Calculated properties

[MACE-MPA-0 (machine-learned potential)] SnS (Fm-3m), constrained to the PbS lattice: bulk modulus = 39 GPa; vs observed: SnS (Pnma): bulk modulus = 36.6 GPa (synchrotron powder XRD under pressure)
[vdW-DF2] TaNbW2S8 (P1), -3% (100) biaxial strain: calculated band gap = 0.0 eV
[PET-OMat-S+D3(BJ) (machine-learned potential)] Li5PH2 (P4/mmm): formation energy = -0.5 eV/atom
[LAK] MoNbSi4 (Amm2): density of states within about 0.2 eV of the Fermi level = 0.533 states/eV per atom